crystal & symmetry & system & method & remark & calculated direct gap E_g,dir [eV] & expt. \\
\hline
Bi1 Sb1 Se1 Te2 & R3m & nanosheet, N = 3 layers & HSE06 hybrid DFT & - & 0.296 & - \\
SnGeSe4 & C2/m & - & PBE+D3 & doubtful: the gap is so narrow that the bands may be crossed or inverted & 0.263 & - \\
ordered Sc0.8In0.2N & Immm & - & DFT-LDA & - & 0.705 & - \\
ordered W0.5Mo0.5Se2 & Pmma & nanosheet, 1L & rev-vdW-DF2 & - & 1.527 & bulk W0.5Mo0.5Se2 (alloy, P63/mmc): smallest direct gap = 1.6 eV (80 K, reflectance) \\
ordered Si0.5Ge0.5 & P3m1 & (11-20) facet, d_slab = 6.0 Å, hydrogen termination & PBEsol0 & - & 2.776 & - \\
SiH & P-3m1 & sheet, 2 layers & r²SCAN+D3(BJ) & - & 2.545 & - \\
B4 N3 P1 & Cm & - & HSE06@PBE & - & 1.939 & - \\
TiSn3S7Se & Cm & sheet, 1 layer & DFT (PBEsol) & - & 0.445 & - \\
Al1 As2 Ga2 Sb1 & Pmn21 & (100) facet, 8.2 Å thick film & DFT-LDA & - & 1.020 & - \\
LiNbO3-type ZnSnO3 & R3c & (11-20) facet, 10.7 Å thick film & DFT-LDA & - & 0.744 & bulk ZnSnO3 (R3c): band gap = 3.4 eV \\
2H-SnS2 & - & - & HSE06 hybrid DFT & - & 2.722 & smallest direct gap = 2.88 eV (CdI2 type (C6), direct transition, optical absorption) \\
ordered Hf0.5Zr0.5O2 & Pmmn & (100) facet, 5.3 Å thick film & BLYP & - & 2.511 & - \\
Al1 N1 & P-6m2 & nanosheet, 1L & HSE06@PBE & - & 4.876 & Al1 N1 (F-43m): smallest direct gap = 5.93 eV (film, spectroscopic ellipsometry) \\
Hf1 S1 Se1 & P3m1 & nanosheet, N = 4 layers & PW91 & - & 1.469 & - \\
monoclinic Ga2S3 & Cc & (010) facet, 6.6 Å thick film & HSE06@PBE & - & 3.058 & bulk Ga2S3 (Cc): band gap = 3.2 eV \\
anatase (TiO2) & - & (110) facet, 12.0 Å thick film & RPBE & - & 2.341 & bulk TiO2 (anatase, I41/amd): smallest direct gap = 3.5 eV \\
ordered InP0.5Sb0.5 & R3m & (11-20) facet, 4.4 Å thick film & DFT-LDA & - & 1.679 & - \\
rock-salt NaBr & Fm-3m & (110) surface, 4.2 Å film & r2SCAN meta-GGA & - & 4.653 & bulk NaBr (NaCl structure, Fm-3m): band gap = 7.5 eV \\
ordered GaP0.25As0.75 & R3m & - & HSE03 & - & 1.132 & GaP0.25As0.75 (alloy, F-43m): band gap = 1.72 eV (film, photoluminescence) \\
WSBr & F-43m & (001) surface, 5.0 Å film & HSE06@PBE & - & 1.091 & - \\
Cd2SnO4 & - & (010) film, about 10 Å thick, with Zn for the outermost Cd & HSE06@PBE & - & 2.456 & - \\
Al1 N4 Y3 & R-3m & - & DFT (PBEsol) & - & 1.071 & - \\
monoclinic HfO2 & - & (010) facet, 5.2 Å thick film & DFT (PBEsol) & - & 2.012 & bulk HfO2 (monoclinic, P21/c): smallest direct gap = 5.61 eV (powder, 300 K, diffuse reflectance) \\
ordered Mg0.5Zn0.5O & R-3m & (11-20) facet, 7.6 Å thick film & PBE0@PBE & - & 3.245 & Mg0.5Zn0.5O (alloy, P63mc): band gap = 4.5 eV (film) \\
Se8 Sn3 Zr1 & P-3m1 & - & HSEsol & - & 0.816 & - \\
ordered PbSe0.2Te0.8 & R-3m & (11-20) facet, 4.5 Å thick film & DFT (PBEsol) & - & 1.149 & - \\
Al1 Li1 S2 & R3m & (11-20) facet, 11.3 Å thick film & HSE06 hybrid DFT & - & 3.488 & - \\
Mo2S3Se & C2/m & sheet, 2 layers & PBE0@PBE & - & 2.645 & - \\
Bi1 In1 & - & slab model of the (110) surface, approximately 10 Å thick, with As on the outermost Bi sites & PW91 & - & 0.187 & - \\
Hg1 Se1 & - & slab model of the (110) surface, approximately 9 Å thick, with S on the outermost Se sites & DFT (PBEsol) & - & 0.555 & - \\
Al1 As1 Ga1 N1 & R3m & (11-20) facet, 5.4 Å thick film & DFT (PBE) & - & 0.645 & - \\
Bi2 S1 Sb2 Se3 Te2 & Pm & nanosheet, N = 2 layers & PBE+D3 & - & 0.633 & - \\